formula & symmetry & case & functional & remark & result & observed \\
\hline
Nb$_3$MoRu$_2$ intermetallic & #123 & - & HSE06 hybrid DFT & without LO-TO splitting & highest zone-center phonon frequency 266 cm-1 & - \\
ordered Mg$_{0.25}$Cd$_{0.75}$O & #215 & - & DFT-LDA & - & formation energy -1.60 eV/atom & - \\
CuAg$_2$Sn intermetallic & #139 & - & optB88-vdW & - & volume 18.8 Å³/atom & - \\
O$_{12}$Si$_2$Y$_5$ & #12 & - & GGA-PBEsol & - & volume 12.0 Å³/atom & - \\
AsLuOZn & #166 & - & MACE-MPA-0 (machine-learned potential) & - & volume 17.1 Å³/atom & - \\
SrPbHf$_2$O$_6$ (strontium lead hafnium oxide) & #44 & uniaxial strain ∥ [001]: +2%, transverse dimensions constant & GGA-PBEsol & - & lowest optical phonon at the zone centre (negative if imaginary) 35.15 cm⁻¹; mean electronic relative permittivity 5.397; long-wavelength refractive index (mean over directions) 2.323 & - \\
V2InN & P63/mmc & - & MACE-MPA-0 (machine-learned potential) & - & elastic constant C44 33.58 GPa; Poisson's ratio (Hill average) 0.299; longitudinal speed of sound in a polycrystal 4.917 km/s; transverse speed of sound in a polycrystal 2.631 km/s; elastic Debye temperature 373.0 K & - \\
AgIrCuAl$_3$ intermetallic & #10 & - & SevenNet-0 (machine-learned potential) & - & volume 17.4 Å³/atom & - \\
LaSc$_3$N$_4$ (lanthanum scandium nitride) & #215 & - & r2SCAN meta-GGA & without LO-TO splitting & highest zone-center phonon frequency 590 cm-1 & - \\
RuPt & P4/mmm & on the lattice of CoPt & GGA-PBEsol & - & lowest optical phonon at the zone centre (negative if imaginary) 207.0 cm⁻¹ & - \\
beta-Y2Si2O7 & C2/m & - & r2SCAN meta-GGA & - & density 4.007 g/cm³; mean distance to the nearest neighbour 1.740 Å; lattice constant a 6.884 Å; lattice constant b 8.991 Å; lattice constant c 4.733 Å; β of the conventional cell 101.8 ° & density = 4.05 g/cm³ (keiviite, monoclinic, thortveitite group), a = 6.875, b = 8.97, c = 4.721 Å (powder diffraction, on the paper's own axes) \\
In$_4$Sb$_3$Se & #25 & - & GGA-PBEsol & - & volume 27.0 Å³/atom & - \\
Ga3AlP2As2 & Fmm2 & - & HSE06 hybrid DFT & - & calculated smallest direct gap 2.108 eV & - \\
YCuS$_2$ (yttrium copper sulfide) & #10 & - & GGA-PBEsol & - & volume 19.6 Å³/atom & YCuS2 (Pnma): volume = 21.06 Å³/atom (diffraction) \\
Br$_6$GeK$_2$Pb & #146 & at 1.5 gigapascals & HSE06 hybrid DFT & without LO-TO splitting & highest zone-center phonon frequency 163 cm-1 & - \\
ordered Sn$_{0.5}$Si$_{2.5}$P$_4$ & #6 & - & GGA-PBEsol & doubtful: the cells may differ in a second way, such as a distortion that only some of them made, so their differences needn't come from the stated change & formation energy -0.04 eV/atom & - \\